Computed values

- I2Br (C2, No. 5), [100] axis strained by +1%, remaining dimensions unchanged: DD-r²SCANH (remark: doubtful: differences from other cells or methods may come from unequal k-meshes, smearings or other settings) computed band gap E_g 2.18 eV
- In3BiO7 (Cmcm): r²SCAN computed band gap E_g 0.30 eV
- RbLi3S2 (C2/m): r²SCAN computed band gap E_g 3.81 eV
- HfS3 (Cmcm, No. 63), (010) in-plane biaxial strain of -1%: LDA computed band gap E_g 0.72 eV; vs observed: unstrained HfS3 (ZrSe3 type, P21/m): optical gap 2.8 eV (optical absorption)
- In4Al2Sb3As3 (P-4m2, No. 115), (001) in-plane biaxial strain of +2.4%: HSE06 computed band gap E_g 0.29 eV
- orthorhombic CuGeO3, [001]–[100] shear strain: +4.5%: HSE06+D3(BJ) computed band gap E_g 3.34 eV; vs observed: unstrained CuGeO3 (orthorhombic chain germanate, Pmma): band gap 3.5 eV (optical absorption)
- ZrTiPd2Si2 (P-4m2), P-4m2 order with 33% unlike pairs: HSE06 computed band gap E_g 0.00 eV
- TaSn3S2Se6 (P3m1, No. 156), under 3 GPa pressure: r²SCAN+D3(BJ) computed band gap E_g 0.00 eV